Computed values

[sX-LDA] BaPtZnIn (R3m): density of states within about 0.2 eV of the Fermi level = 0.491 states/eV per atom, mean Fermi velocity = 5.120 10⁵ m/s
[r2SCAN] Pt2CuZn (P4/mmm): volume = 13.8 Å³ per atom
[r2SCAN] CaTa2O6 (P-31m) (remark: without LO-TO splitting): top optical phonon = 761 cm⁻¹
[r2SCAN] Rb2AsOF5 (I4mm), -1% biaxial strain in the (110) plane: energy relative to the unstrained cell = 0.329 meV/atom, mean in-plane stress, positive in tension = -0.305 GPa
[HISS] Sn5GeAs6 (Cm): computed band gap = 0.75 eV
[PBEsol] Al2TaC3 (P-3m1), -2% biaxial strain in the (10-10) plane: lowest optical phonon at the zone centre (negative if imaginary) = 93.26 cm⁻¹
[r2SCAN] Ge3Si7 (R3m) (remark: without LO-TO splitting): top optical phonon = 500 cm⁻¹ [measured: Ge3Si7 (alloy, Fd-3m): highest zone-centre phonon 499 cm⁻¹ (film, Raman)]
[r2SCAN] Y4Au3Li (P4/mmm), -1.2% biaxial strain in the (001) plane: strain normal to the (001) plane = 1.111 %
[PET-OMat-S (machine-learned potential)] Zn6SeS5 (P31m): energy of formation = -0.80 eV per atom
[MACE-MPA-0 (machine-learned potential)] BaMnRhP2 (I-4m2): elastic constant C44 = 33.51 GPa, Poisson's ratio (Hill average) = 0.255, longitudinal speed of sound in a polycrystal = 4.339 km/s, transverse speed of sound in a polycrystal = 2.488 km/s, elastic Debye temperature = 303.6 K
[PET-MAD-S 1.6 (machine-learned potential)] Li2InAlSeS3 (P1), +1.6% biaxial strain in the (001) plane: volume = 22.4 Å³ per atom
[MS1] Al5As4Sb (I-4m2), +1% uniaxial strain along [001]: volume = 24.6 Å³ per atom